Simulation summary

When Cu2IrLa4Si3HCl (space group R3m, No. 160) is calculated with DFT (PBEsol), the bulk modulus is 80 GPa.

When Sn2PdNiZr2 (space group P-4m2, No. 115) is calculated with DFT (r2SCAN), the bulk modulus is 130 GPa.

When Sc3Lu3Gd10O24 (space group R3, No. 146) is calculated with DFT (r2SCAN), the bulk modulus is 149 GPa.

We ran r2SCAN+D4 on MoNbTe4 (space group Pmn21, No. 31) and found that its bulk modulus is 45 GPa.

When Cs2Ba4NiZn4Si29 (space group I-4) is calculated with DFT (r2SCAN), the bulk modulus is 73 GPa.

We ran DFT (r2SCAN) on SnRu2Lu2 (space group C2/c, No. 15) and found that its bulk modulus is 115 GPa.

When CaSm2Gd5N8 (space group I4/mmm) is calculated with DFT (r2SCAN), the bulk modulus is 150 GPa.

When Zn16O19H15F13 (space group P1, No. 1) is calculated with DFT (r2SCAN), the bulk modulus is 108 GPa.

We ran r2SCAN+U+rVV10 on Co16MoO37Te7 (space group P1, No. 1) and found that its bulk modulus is 63 GPa.

When Al5MgLu5SiO18 (space group P21, No. 4) is calculated with DFT (r2SCAN), the bulk modulus is 222 GPa.

When YB3O6 (space group P21/c) is calculated with r2SCAN+rVV10, the bulk modulus is 136 GPa.

When Cs2InBTe5 (space group P1) is calculated with r2SCAN+rVV10, the bulk modulus is 14 GPa.

We ran DFT (r2SCAN) on PtNiP4 (space group P21/c, No. 14) and found that its bulk modulus is 168 GPa.

We ran DFT (r2SCAN) on PoO2 (space group Fm-3m, No. 225) and found that its bulk modulus is 185 GPa.

We ran r2SCAN+rVV10 on Ca2Rb3Br7 (space group I4/mmm, No. 139) and found that its bulk modulus is 20 GPa.

We ran DFT (r2SCAN) on Zn15MnGe16As24P8 (space group P1, No. 1) and found that its bulk modulus is 73 GPa.

We ran DFT (r2SCAN) on Co4GeP3 (space group Pm) and found that its bulk modulus is 198 GPa.

We ran r2SCAN+rVV10 on RbAt (space group Pm-3m, No. 221) and found that its bulk modulus is 14 GPa.

We ran DFT (r2SCAN) on Lu8Si4O19(O2) (space group P1) and found that its bulk modulus is 105 GPa.

We ran DFT (r2SCAN) on NbNa3O4 (space group I-43m, No. 217) and found that its bulk modulus is 72 GPa.

We ran r2SCAN+rVV10 on Ge2MoO6 (space group C2/m) and found that its bulk modulus is 255 GPa.

We ran r2SCAN+rVV10 on In2HgGeN4 (space group I-42m, No. 121) and found that its bulk modulus is 152 GPa.

We ran DFT (r2SCAN) on Al2Ca2Ge2Te (space group P63/mmc, No. 194) and found that its bulk modulus is 56 GPa.

When SrGeO3 (space group P-1, No. 2) is calculated with DFT (r2SCAN), the bulk modulus is 72 GPa. When SrGeO3 (Pm-3m) is measured, the bulk modulus is 203 GPa (powder, synchrotron X-ray diffraction at 22-55 GPa).

We ran DFT (r2SCAN) on Au2Ta3C2 (space group P63/mmc, No. 194) and found that its bulk modulus is 216 GPa.

We ran DFT (PBEsol) on Al2LaN3 (space group Cmc21, No. 36) and found that its bulk modulus is 154 GPa.

We ran DFT (r2SCAN) on SrAl4SnO2(BO3)4 (space group P-1) and found that its bulk modulus is 43 GPa.

When Ti2ThLa2Cs2O10 (space group I4/mmm, No. 139) is calculated with DFT (r2SCAN), the bulk modulus is 71 GPa.

When AuYO2 (space group P63/mmc, No. 194) is calculated with DFT (r2SCAN), the bulk modulus is 125 GPa.

We ran DFT (r2SCAN) on HfRaO3 (space group Pm-3m, No. 221) and found that its bulk modulus is 168 GPa.

We ran DFT (r2SCAN) on Al3Zr12Mg (space group Im-3m, No. 229) and found that its bulk modulus is 97 GPa.

We ran r2SCAN+U on CrIrWO6 (space group P42nm) and found that its bulk modulus is 245 GPa.